Na2TaNbO6 (space group R3, No. 146) | PBEsol, at 300 K with vibrations | volume at 300 K with vibrations by PBEsol: 13.07 Å³ per atom
YBO3 (space group R-3c, No. 167) | PBEsol, at 300 K with vibrations | volume at 300 K with vibrations by PBEsol: 11.82 Å³ per atom [measured: YBO3 (Cmcm): volume 10.89 Å³/atom (diffraction)]
Rh2Sb (space group Fm-3m, No. 225) | PBEsol, at 300 K with vibrations | volume at 300 K with vibrations by PBEsol: 17.81 Å³ per atom [measured: Rh2Sb (Pnma): volume 15.89 Å³/atom (diffraction)]
Y2ScPt3 (space group Immm, No. 71) | PBEsol, at 300 K with vibrations | volume at 300 K with vibrations by PBEsol: 20.15 Å³ per atom
Lu2CdSnO6 (space group R3, No. 146) | PBEsol, at 300 K with vibrations | volume at 300 K with vibrations by PBEsol: 13.17 Å³ per atom
Ag2AuIn5Bi (space group I-4m2, No. 119) | PBEsol, at 300 K with vibrations | volume at 300 K with vibrations by PBEsol: 24.77 Å³ per atom
KLiMg2H6 (space group P-31m, No. 162) | PBEsol, at 300 K with vibrations | volume at 300 K with vibrations by PBEsol: 14.66 Å³ per atom
ZnP2 (space group Pna2_1, No. 33) | PBEsol, at 300 K with vibrations | volume at 300 K with vibrations by PBEsol: 19.50 Å³ per atom [measured: ZnP2 (P43212): volume 19.82 Å³/atom (diffraction)]
Ga2HfO4 (space group P2/m) | PBEsol, at 300 K with vibrations | volume at 300 K with vibrations by PBEsol: 14.35 Å³ per atom
LuPa2Sc2Pt5 (space group Cmcm, No. 63) | PBEsol, at 300 K with vibrations | volume at 300 K with vibrations by PBEsol: 20.21 Å³ per atom
Rh4Pt2Al7 (space group R-3m, No. 166) | PBEsol, at 300 K with vibrations | volume at 300 K with vibrations by PBEsol: 14.30 Å³ per atom
NaTlSe2 (space group I4/mcm, No. 140) | PBEsol, at 300 K with vibrations | volume at 300 K with vibrations by PBEsol: 26.11 Å³ per atom